DFT results

| formula | symmetry | case | theory | remark | result | measured |
|---|---|---|---|---|---|---|
| thortveitite-type In₂Si₂O₇ | - | -0.8% uniaxial strain along [010] | evGW0@r²SCAN | - | computed minimum direct energy gap 5.689 eV | - |
| Cd₂Zn₃S₃Se₂ | #44 | - | r²SCAN+D3(BJ)-ATM | - | lowest zone-center optical phonon frequency (negative if imaginary) 41.52 cm^-1; mean clamped-ion dielectric constant 5.886; long-wavelength refractive index n∞ averaged over polarisation directions 2.426 | - |
| Rh3PtGa2 | P2/m | +3% biaxial strain in the (001) plane | r2SCAN meta-GGA | - | cell parameter a 4.672 Å; length of lattice vector b 2.937 Å; unit-cell edge length c 6.399 Å; ρ 12.32 g/cm^3; mean NN distance 2.552 Å; shortest Pt–neighbor distance in the first coordination shell 2.621 Å | - |
| Hg₄Se₂STe | #6 | - | DFT (PBEsol) | - | compression modulus 49 GPa | - |
| intermetallic Al₂Zr₂Zn | #139 | - | DFT (PBEsol) | - | N(E) within ~0.2 eV of EF 0.806 states/eV per atom; Drude plasma energy ħω_p averaged over directions 4.534 eV; ħω_p,ab 4.866 eV; Drude plasma energy ħω_p along the c axis 3.785 eV; (ρλ)_avg over directions 11.50 10⁻¹⁶ Ω m²; (ρλ)_ab 9.635 10⁻¹⁶ Ω m² | - |
| MgPb2SnTe3S | Pm | - | HSE06 hybrid DFT | - | me* 0.15 m₀ | - |
| TaRuSb | F-43m | +1.2% uniaxial strain along [001] | r2SCAN meta-GGA | - | volume per atom 20 Å^3/atom | - |
| intermetallic CrAu₃ | #221 | - | DFT-LDA | - | magnetization M 1.1 μB/atom | - |
| CsCl-type PdIn | - | +1.6% uniaxial strain along [110] | DFT (PBEsol) | - | volume per atom 17 Å^3/atom | - |
| Mg₂ZnSTe₂ | #44 | - | DFT (PBEsol) | - | total (electronic + ionic) dielectric constant 9 | - |
| intermetallic PtCu₂Al | #119 | - | AM05 | - | E_f -0.5 eV atom⁻¹ | - |
| SnPb₄S₂Te₃ | #8 | - | DFT (PBEsol) | doubtful: the gap is so narrow that the bands may be inverted | me* 0.11 m₀ | - |
| Ag8Al | I4/mmm | -3% biaxial strain in the (110) plane | DFT (PBEsol) | without LO-TO splitting | highest phonon wavenumber at q = 0 (without LO–TO splitting) 220 cm^-1 | - |
| strontium sulfide SrS₂ | #71 | - | PBEsol+D3(BJ) | - | volume per atom 24 Å^3/atom | - |
| potassium magnesium cadmium antimonide K₂MgCdSb₂ | #115 | - | DFT (PBEsol) | - | G_Hill 14.68 GPa; Young's modulus E in the Hill approximation 36.78 GPa; elastic tensor component C11 57.26 GPa; elastic tensor component C12 8.18 GPa; elastic tensor component C13 14.21 GPa | - |
| Nb5Ir | Cmmm | - | r²SCAN+SOC | - | E_f -0.3 eV atom⁻¹ | - |
| intermetallic SrCu₂In₅ | #12 | - | mBEEF | - | N(E) within ~0.2 eV of EF 0.289 states/eV per atom | - |
| tetragonal PdO | - | +3% uniaxial strain along [001] | r2SCAN meta-GGA | - | cell parameter a 3.013 Å; unit-cell edge length c 5.534 Å; ρ 8.089 g/cm^3; mean NN distance 2.046 Å; shortest O–neighbor distance in the first coordination shell 2.046 Å; first-shell O bond distance (max.) 2.046 Å | unstrained PdO (P42/mmc): density 8.3 g/cm³; unstrained PdO (tetragonal, P42/mmc): a = 3.036, c = 5.327 Å |
| Na2YScS4 | P2/m | - | DFT-LDA | - | volume per atom 20 Å^3/atom | - |
| cinnabar (HgS) | #154 | - | DFT-LDA | - | volume per atom 22 Å^3/atom | volume 23.55 Å³/atom (diffraction) |
| Ag₂ScGaSSe₃ | #1 | - | r2SCAN meta-GGA | - | computed band gap 1.8 eV | - |
| tantalum cobalt phosphide TaCo₂P₂ | #164 | - | r2SCAN meta-GGA | - | computed band gap 0.0 eV | - |
| Ga2S3 | R-3 | - | r2SCAN meta-GGA | doubtful | mean clamped-ion dielectric constant 8.783; long-wavelength refractive index n∞ averaged over polarisation directions 2.963 | Ga2S3 (γ, F-43m): electronic permittivity 5.8 (298 K, infrared reflectivity) |
| intermetallic Y₄MgAg | #123 | - | r2SCAN meta-GGA | - | N(E) within ~0.2 eV of EF 1.584 states/eV per atom; Drude plasma energy ħω_p averaged over directions 2.646 eV; ħω_p,ab 2.856 eV; Drude plasma energy ħω_p along the c axis 2.167 eV; (ρλ)_avg over directions 16.29 10⁻¹⁶ Ω m²; (ρλ)_ab 14.38 10⁻¹⁶ Ω m² | - |